Calculations on Sc4Zr3NbN8 (R-3m) with r²SCAN yield a computed band gap Eg of 0.00 eV. With HSE06, we obtain for PbPt2O6 (Pbcn) a computed band gap Eg of 1.72 eV. With HSE06, we obtain for LiCu3HfTiO6 (C2) a computed band gap Eg of 2.84 eV. Calculations on MgIn2I4 (P42/mbc) with HSE06 yield a computed band gap Eg of 2.70 eV. Experimentally, NbOI2 (C2) has an optical gap of 1.74 eV (nanostructure, 100 nm, optical absorption). With G0W0 with spin-orbit coupling, we obtain for NbOI2 (C2) a computed band gap Eg of 1.76 eV. Calculations on Nb2MoSe (P4/nmm) with r²SCAN yield a computed band gap Eg of 0.00 eV. With HSE06, we obtain for SrGe2O5 (Pnma) a computed band gap Eg of 4.56 eV. With r2SCAN+rVV10, we obtain for AgRhS2 (R3m) a computed band gap Eg of 0.82 eV.